First-principles data

Compound & Symmetry & Case & measured & Functional & Remark & Result \\
\hline
ZrOSe & P4/nmm & - & - & HSE06 hybrid DFT & - & calculated band gap E$_{g}$ 1.32 eV \\
Au$_{2}$Sb & Fm-3m & - & - & HSEsol & - & calculated band gap E$_{g}$ 0.00 eV \\
CsNaZrF$_{6}$ & P312 & - & - & DFT (PBEsol) & - & lowest zone-center optical phonon frequency (negative if imaginary) 53.81 cm⁻¹; ⟨ε$_{∞}$⟩ 1.966; zero-frequency electronic refractive index (directional average) 1.402; optical birefringence (extraordinary minus ordinary) -0.003 \\
Cu$_{3}$AsSe$_{4}$ & P-43m & - & Cu3AsSe4 (I-42m): formation enthalpy = -150 kJ/mol (at 298 K, by electromotive force measurements) & PET-OMat-S (machine-learned potential) & - & formation energy from the elements -0.15 eV atom⁻¹ \\
Ag$_{3}$BiS$_{4}$ & C2/m & - & - & MACE-MPA-0 (machine-learned potential) & - & lowest zone-center optical phonon frequency (negative if imaginary) 43.91 cm⁻¹ \\
stannite Cu2HgGeTe4 & I-42m & on the lattice of Cu2HgSnTe4 & - & PET-OMAD-S (machine-learned potential) & - & lowest zone-center optical phonon frequency (negative if imaginary) 36.64 cm⁻¹ \\
MgZn6Se5Te2 & R3m & - & - & MACE-MPA-0 (machine-learned potential) & - & elastic constant C$_{44}$ 16.61 GPa; Poisson's ratio ν$_{H}$ in the Hill approximation 0.314; polycrystalline longitudinal elastic wave velocity v$_{l}$ 3.924 km s⁻¹; transverse elastic wave velocity in the polycrystal 2.043 km s⁻¹; Debye temperature (elastic) 229.6 K \\
Ac4SeS3Br4 & I-42m & - & - & DFT (PBEsol) & - & ⟨ε$_{∞}$⟩ 5.122; zero-frequency electronic refractive index (directional average) 2.263; optical birefringence (extraordinary minus ordinary) -0.105 \\
Mg3CdO2S2 & C2 & - & - & r2SCAN-L & - & conduction-band effective mass 0.27 mₑ \\
GeSb$_{2}$S$_{2}$Te$_{2}$ & R3m & +1.2% shear strain between [11-20] and [0001] & - & rev-vdW-DF2 & doubtful: the gap is so narrow that the bands may be crossed or inverted & calculated band gap E$_{g}$ 0.03 eV \\
Mg$_{4}$Ag$_{3}$PtSb$_{4}$ & P-43m & - & - & r2SCAN meta-GGA & - & bulk modulus 73 GPa \\
Ba2HfPdO6 & Fm-3m & - & - & PET-OMat-S+D3(BJ) (machine-learned potential) & - & shear modulus (VRH average) 96.35 GPa; VRH-averaged elastic modulus E 239.8 GPa; elastic constant C$_{11}$ 305.9 GPa; elastic constant C$_{12}$ 81.46 GPa; elastic constant C$_{44}$ 87.01 GPa; Poisson's ratio ν$_{H}$ in the Hill approximation 0.244 \\